First-principles data

formula; symmetry; case; theory; remark; result; observed
Ti2CoRh; P4/mmm; (114) surface; r²SCAN; -; electron work function 3.68 eV; -
Zn15CaSi8O40 (11-1); P1; -; r²SCAN; may be polar; γ_surf 0.98 J/m^2; -
calcium metagermanate wollastonite; -; Si_Ge defect; r²SCAN, against HSE06's band edges; -; "donor level below the CBM 4.73 eV; deepest defect level measured from the nearest band edge 0.69 eV"; -
monoclinic nickel tungstate; -; -; r²SCAN+U; -; atomic volume 10.7 A^3/atom; volume = 10.65 Å³/atom (diffraction)
Ga2Ir3Y (10-11); P6/mmm; -; r²SCAN; on the YIr2 side of (10−11), O next to Y, H to Ir; "r2SCAN activation energy for dissociation of adsorbed H2O 0.28 eV; r2SCAN saddle-point energy for H2O dissociation -0.876 eV; E_ads(dissociated H2O, adjacent fragments, r2SCAN) -1.65 eV"; -
ZrGeO4; I41/a; (101) surface; r²SCAN; about 1.4 eV more on a face of like energy; "ionization potential (semilocal DFT) 6.80 eV; electron affinity χ from a semilocal functional 2.20 eV"; -
GeSbSe; C2/m; -; r²SCAN+rVV10; -; bulk modulus B 25 GPa; -
magnesium (310); P4_132; -; r²SCAN+rVV10; -; γ_surf 0.80 J/m^2; Mg (P63/mmc): mean surface energy = 0.79 J/m²
B2 CoTi (110); Pm-3m; -; RPBE; -; "E_ads(H) from RPBE -0.66 eV; *OH adsorption energy ΔE from RPBE -1.55 eV; RPBE ΔΔE_ads (H − OH) 0.88 eV"; -
Sc4Ga2O; I4/mmm; -; RPA on RPBE's orbitals, for r²SCAN+rVV10's lowest face; -; surface energy in the random phase approximation 1.11 J/m^2; -
Ga3InN4; Cm; -; derived from a search for surface states (r²SCAN); may differ on a face or cut of like energy; semi-local surface gap normalised to the bulk value, Eg,surf/Eg,bulk 50 %; -
CuY2Te; Cmcm; -; r²SCAN+rVV10; -; "mass density 6.06 g/cc; decomposition energy ΔEd (compound minus competing phases) 44 meV atom⁻¹; crystal binding energy relative to isolated atoms 4.70 eV/atom; density of states at the Fermi level 0.45 per eV per atom"; -
Ca3Li4P4 (110); Immm; -; the study of adsorption in HSE06+D4 (starting from r²SCAN's structures); -; CO adsorption energy (HSE06+D4) -0.95 eV; -
Zn2MnTa2O8; C2/c; -; r²SCAN+rVV10; -; magnetic moment 0.00 Bohr magnetons per atom; -
Bi4As2Se3 (0001); P-3m1; -; HSE06, as a correction to r²SCAN+rVV10; -; "IP_HSE06 5.66 eV; HSE06 electron affinity 5.04 eV"; -
Gd3Sb5O12; I-43m; -; r²SCAN; the magnetic order is undecided; magnetic moment 0.35 Bohr magnetons per atom; -
CaSrGe; Pnma; -; a search for surface states (r²SCAN); -; "calculated extent of unoccupied surface states into the band gap 0.35 eV; calculated extension of filled surface states into the gap from the valence band edge 0.00 eV; calculated total extent of surface states into the band gap 0.35 eV"; -
Pt3Pd2La; P6/mmm; -; r²SCAN; -; "modulus of rigidity 67 GPa; E 179 GPa"; -
NbW4; C2/m; (40-1) surface; r²SCAN; on (40−1), next to Nb and W; E_ads(dissociated H2O, adjacent fragments, r2SCAN) -2.45 eV; -
GdHg3; P63/mmc; (10-10) surface; r²SCAN; -; ΔE_ads of undissociated NH3 at the r²SCAN level -0.70 eV; -
Ga5Mn2Ti; I4/mmm; -; r²SCAN; -; "largest site-resolved magnetic moment 3.19 μB; saturation magnetization 0.59 T; spin polarization ratio at the Fermi energy (absolute value) 24 %; ferromagnetic stabilization energy relative to the lowest competing magnetic order 14 meV per magnetic atom"; -
wurtzite InP; P63mc; interstitial F; r²SCAN+rVV10, against HSE06's band edges; -; "donor level below the CBM 1.38 eV; acceptor ionization energy 0.10 eV; deepest defect level measured from the nearest band edge 0.10 eV"; -
CuHg2InS4; Pmn21; neutral Cu vacancy, Cu-rich; r²SCAN; -; defect formation enthalpy ΔHf 1.12 eV; -
SnGaAgSe4; I-4; -; HSE06; -; calculated bandgap energy 1.84 eV; SnGaAgSe4 (tetragonal): band gap = 1.7 eV